rock-salt KCl: calculated and measured properties

### Transverse speed of sound
| source | value | notes |
|---|---|---|
| experiment | 2.18 km/s | sylvite |
| experiment | 2.178 km/s | NaCl structure, polycrystal, derived from elastic constants and density, VRH average |
| experiment | 2.175 km/s | 295 K, Voigt-Reuss-Hill average of measured elastic constants |
| optB86b-vdW | 2.27 km/s | calculated |
| MS2 | 2.28 km/s | calculated |
| LAK | 2.42 km/s | calculated |
| DFT-PBEsol | 2.22 km/s | calculated |
| DFT-PBE | 2.205 km/s | calculated |
| revPBE+D3 | 2.17 km/s | calculated |
| DFT (LDA) | 2.315 km/s | calculated |
| WC | 2.185 km/s | calculated |
| r2SCAN+D4 | 2.3 km/s | calculated |
| DFT (r2SCAN) | 2.293 km/s | calculated |
| PBE+D3(BJ) | 2.251 km/s | calculated |
| BEEF-vdW | 2.28 km/s | calculated |
| AM05 | 2.17 km/s | calculated |
| vdW-DF2 | 2.33 km/s | calculated |

### Young's modulus
| source | value | notes |
|---|---|---|
| experiment | 25 GPa | cubic, 293 K, polycrystalline average calculated from single-crystal elastic data |
| experiment | 24 GPa | single crystal, 298 K, forged |
| optB88-vdW | 27.3 GPa | calculated |
| HSE06+D3 | 27.9 GPa | calculated |
| LAK | 30.9 GPa | calculated |
| PBE+D3(BJ) | 25.66 GPa | calculated |
| DFT-PBEsol | 25.49 GPa | calculated |
| PBE0 | 24.6 GPa | calculated |
| DFT-PBE | 23.4 GPa | calculated |
| r2SCAN0 | 26.6 GPa | calculated |
| hybrid DFT (HSE06) | 24.6 GPa | calculated |
| SevenNet-0 (machine-learned potential) | 17.08 GPa | calculated |
| DFT (r2SCAN) | 26.42 GPa | calculated |
| DFT (LDA) | 30.48 GPa | calculated |
| rVV10 | 27.8 GPa | calculated |
| rev-vdW-DF2 | 26.7 GPa | calculated |

### Melting point
| source | value | notes |
|---|---|---|
| experiment | 776 °C, or 1049 K | sylvite |
| experiment | 771 °C, or 1044 K | sylvite |
| experiment | 770 °C, or 1043 K | rock-salt |
| experiment | 768 °C, or 1041 K | NaCl type |
| DFT (r2SCAN) | 956 K | calculated |